Ti3Ru (Pm-3n)
functional: DFT-PBEsol
energy of formation: -0.3 eV per atom

HfLaP2 (R-3m, rhombohedral)
functional: DFT-HSE06
theoretical band gap: 0.0 eV

AuRbS2 (Pmmm, orthorhombic)
functional: TPSS
volume: 29 Å³ per atom

Mn2CoGa (P4mm), on the lattice of Mn2CoAl
functional: SCAN
net moment: 2.0 μB per atom
experimental value: unstrained Mn2CoGa (F-43m): saturation moment per atom 0.525 μB (5 K, magnetometry)

In4AsBi3 (P-43m)
functional: DFT-r2SCAN
remark: without LO-TO splitting
top optical phonon: 181 cm⁻¹

AlIn5P4As2 (P3m1, trigonal), +1.6% isotropic strain within the (0001) plane
functional: DFT-r2SCAN
energy relative to the unstrained cell: 5.844 meV/atom
mean in-plane stress, positive in tension: 2.222 GPa

Ba2HFI2 (P-4m2, tetragonal)
functional: vdW-DF2
elastic Debye temperature: 177.3 K

InSnNi (Imma, orthorhombic)
functional: r²SCAN+rVV10
energy of formation: 0.0 eV per atom

thallium bismuth disulfide (R-3m, rhombohedral), at 0.5 GPa
functional: DFT-PBEsol
remark: without LO-TO splitting
top optical phonon: 238 cm⁻¹

In2AlN3 (P-3m1), +2.4% biaxial strain in the (0001) plane, other dimensions held
functional: DFT-r2SCAN
energy relative to the unstrained cell: 19.23 meV/atom
mean in-plane stress, positive in tension: 11.28 GPa

GaTiSb (P4/nmm, tetragonal)
functional: DFT-PBEsol
energy of formation: -0.4 eV per atom

GaBaSr2 (P4mm, tetragonal)
functional: SevenNet-0 (machine-learned potential)
bulk modulus: 18 GPa